Simulation summary

formula, space group, case, functional, remark, result, experiment
Mo₂ReS₈W, -, "substitutional Nb on the Mo site (site 2 of 2) in a sheet, dopant: Nb, 16.7%", GGA-PBE, -, density of states within about 0.4 eV of the Fermi level 0.172 states/eV per atom, -
O₄VW, "Pc, no. 7", -, r²SCAN, -, density of states within about 0.4 eV of the Fermi level 0.162 states/eV per atom; spin polarisation near the Fermi level -71.03 %; largest spin moment on one atom 1.763 μB, -
TiMo, Cmmm, "neutral Mo vacancy, 32-atom cell", r²SCAN, -, density of states within about 0.4 eV of the Fermi level 1.138 states/eV per atom, -
ordered W₀.₅Mo₀.₅Te₂, "P2₁/m, no. 11", "substitutional Bi on the W site, 1/4 substitution", rVV10, -, density of states within about 0.4 eV of the Fermi level 0.450 states/eV per atom, -
C₂N₃Ti₅, "I4/mmm, no. 139", "substitutional Hf on the Ti site (next to 2 C and 4 N), dopant: Hf, 20%", GGA-PBEsol, -, density of states within about 0.4 eV of the Fermi level 0.316 states/eV per atom, -
WIrO4, Cmmm, "Ta substituting for W, 1 in 4", GGA-PBE, -, density of states within about 0.4 eV of the Fermi level 0.275 states/eV per atom, -
SrCaCu2O4, I4/mmm, "neutral Cu-on-Sr antisite, 32-atom cell", GGA-PBE, doubtful, density of states within about 0.4 eV of the Fermi level 0.357 states/eV per atom, -
ordered W₀.₅Mo₀.₅N, "P6̄m2, no. 187", "neutral W vacancy, 36-site supercell", GGA-PBEsol, -, density of states within about 0.4 eV of the Fermi level 0.449 states/eV per atom, -
CGeRe₂Y, "Cmcm, no. 63", -, GGA-PBEsol, -, density of states within about 0.4 eV of the Fermi level 0.531 states/eV per atom, -
Ge₃Ni₂Pd₂Si, "Pm, no. 6", "substitutional As on the Si site, 1/4 substitution", r2SCAN+rVV10, -, density of states within about 0.4 eV of the Fermi level 0.337 states/eV per atom, -
W3MoSi8, C2/m, -, RPBE, -, density of states within about 0.4 eV of the Fermi level 0.119 states/eV per atom, -
W, -, -, GGA-PBEsol, -, "density of states within about 0.4 eV of the Fermi level 0.482 states/eV per atom; Drude plasma energy (mean over directions) 7.765 eV; resistivity times mean free path, ρλ (mean over directions) 7.952 10⁻¹⁶ Ω m²", "plasma energy 6.41 eV (Drude fit by eye to infrared optical constants); W (Im-3m): product of resistivity and mean free path 10.1 10⁻¹⁶ Ω m² (film, by Fuchs' model, Fuchs-Sondheimer fit of resistivity against thickness)"
Ta4Co2N, Fd-3m, "neutral H interstitial, 28-atom cell", GGA-PBE, -, density of states within about 0.4 eV of the Fermi level 0.879 states/eV per atom; spin polarisation near the Fermi level -10.01 %; net spin moment of the cell 7.848 μB; largest spin moment on one atom 0.738 μB, -
Cu₂Pd₂Si₂Zr₃, "Amm2, no. 38", -, LDA, -, density of states within about 0.4 eV of the Fermi level 0.476 states/eV per atom, -
AuCu₅Sn₂, "Amm2, no. 38", "substitutional Pb on the Sn site (site 2 of 2), dopant: Pb, 12.5%", GGA-PBE, -, density of states within about 0.4 eV of the Fermi level 0.285 states/eV per atom, -
N₄Nb₂TaTi, "P3m1, no. 156", "substitutional C on the N site (next to 3 Ta and 3 Ti), biaxial ε_∥ = +1.5% on (0001), 6.25% C", GGA-PBE, -, density of states within about 0.4 eV of the Fermi level 0.320 states/eV per atom, -
Al₂CuMg, "Cmcm, no. 63", -, r²SCAN, -, density of states within about 0.4 eV of the Fermi level 0.254 states/eV per atom, -
Al₄W, "P1, no. 1", "neutral W-on-Al antisite (site 6 of 7), 30-site supercell", GGA-PBEsol, doubtful: it relaxed to a cell whose proportions differ from the given one's by over 8%, density of states within about 0.4 eV of the Fermi level 0.317 states/eV per atom, -
face-centered cubic Co, -, "substitutional Ru, dopant: Ru, 3.7%", GGA-PBE, -, density of states within about 0.4 eV of the Fermi level 1.156 states/eV per atom; spin polarisation near the Fermi level -62.85 %; net spin moment of the cell 45.19 μB; largest spin moment on one atom 1.819 μB, -
L11 CoPt, R-3m, "Zn substituting for Co, 6.25% Zn", WC, -, density of states within about 0.4 eV of the Fermi level 1.091 states/eV per atom; spin polarisation near the Fermi level -58.71 %; net spin moment of the cell 30.68 μB; largest spin moment on one atom 1.854 μB, -
Bi₂Se, "P3̄m1, no. 164", -, GGA-PBE, doubtful, density of states within about 0.4 eV of the Fermi level 0.418 states/eV per atom, -
B₂CoNi, "Amm2, no. 38", "substitutional Au on the Co site, dopant: Au, 16.7%", GGA-PBEsol, -, density of states within about 0.4 eV of the Fermi level 0.418 states/eV per atom, -
GeNi₃PtSi, "P3m1, no. 156", "substitutional Pd on the Pt site (10-fold site), dopant: Pd, 16.7%", GGA-PBE, -, density of states within about 0.4 eV of the Fermi level 0.487 states/eV per atom, -
RuCuAl4, P4/mmm, -, GGA-PBE, -, density of states within about 0.4 eV of the Fermi level 0.382 states/eV per atom, -